Calculated properties

Task: estimate the GGA-PBEsol result for CN (Pnnm).
Answer: volume 6.1 Å³/atom

Experiment gives unstrained V9O17 (P-1) a volume of 9.96 Å³/atom (diffraction).
Task: estimate the GGA-PBEsol result for Magnéli phase V9O17 (under biaxial strain of -0.75% in the (001) plane).
Answer: volume 9.6 Å³/atom

Task: estimate the vdW-DF2 result for Ga5In3Sb5As3 (Pmm2, #25) (under biaxial strain of +0.5% in the (100) plane).
Answer: volume 33.1 Å³/atom

Q: What does PET-OMat-S (machine-learned potential) give for RhC6N6H3 (P-31m, #162)?
A: The volume is 14.0 Å³/atom.

Q: What does r²SCAN give for Pd3Cr (I4/mmm, #139) (under biaxial strain of -1.6% in the (001) plane) (remark: doubtful)?
A: The volume is 14.7 Å³/atom.

Q: What does MACE-MPA-0 (machine-learned potential) give for YLaLi2S4 (I-4m2, #119)?
A: The volume is 22.2 Å³/atom.

Experiment gives Ti (P63/mmc) a volume of 17.66 Å³/atom (diffraction).
Q: What does r²SCAN-L give for Ti (R-3m)?
A: The volume is 17.3 Å³/atom.

Q: What does vdW-DF-cx give for CaBa2S3 (P-3m1, #164)?
A: The volume is 29.0 Å³/atom.

Q: What does HSE give for Ga3PdPt2LaCa2 (Amm2, #38)?
A: The volume is 20.7 Å³/atom.

Task: estimate the GGA-PBEsol result for PtIrRu4W2 (C2, #5) (C2 ordering).
Answer: volume 14.1 Å³/atom

In experiments on unstrained PdSe2 (Pbca), the volume is 21.20 Å³/atom (diffraction).
Q: What does HSE12s give for 1T-PdSe2 (uniaxially strained by -1.2% along [0001])?
A: The volume is 20.0 Å³/atom.

Q: What does GGA-PBEsol give for Hf6NO (R-3) (at 6 GPa)?
A: The volume is 16.3 Å³/atom.